LiBiTeO6 (space group Imma), +1.5% biaxial strain in the (001) plane, other dimensions held
functional: r2SCAN
hole conductivity effective mass (directional harmonic mean): 3.169 mₑ
strain energy: 5.003 meV atom⁻¹
avg. in-plane stress (+ = tension): 3.348 GPa

monoclinic ordered Zr0.25Ti0.75O2 (space group Cm), under biaxial strain of +3% in the (010) plane, other dimensions fixed
functional: PBEsol
calculated electronic band gap: 2.5 eV

SnSi2GeO8 (space group C2), +2.4% uniaxial strain along [010]
functional: PET-OMat-S (machine-learned potential)
remark: without LO-TO splitting
highest optical phonon frequency at Γ: 1061 cm-1

TiVCo2 (space group Pmm2)
functional: PBE
average volume per atom: 12 Å³ per atom

monoclinic Cu5 Ni1 (space group C2/m), biaxial ε∥ = -2.25%, (001) plane
functional: PBEsol
remark: doubtful
strain energy: 13.76 meV atom⁻¹

trigonal ordered WS1.75Se0.25 (space group P3m1), under uniaxial strain of -3% in the [11-20] direction, other dimensions fixed
functional: rev-vdW-DF2
hole conductivity effective mass (directional harmonic mean): 1.003 mₑ
strain energy: 13.43 meV atom⁻¹
uniaxial stress (+ tensile, − compressive): -8.007 GPa

orthorhombic AgAlO2, biaxial ε∥ = +2.4%, (010) plane
functional: MACE-MPA-0 (machine-learned potential)
average volume per atom: 14 Å³ per atom
experiment: unstrained AgAlO2 (Pna21): volume 12.73 Å³/atom (diffraction)

Pd8Pb3Si (space group P-6m2), at 4 GPa
functional: r2SCAN
D(E) averaged from about 0.4 eV below to about 0.4 eV above EF: 0.426 states/eV per atom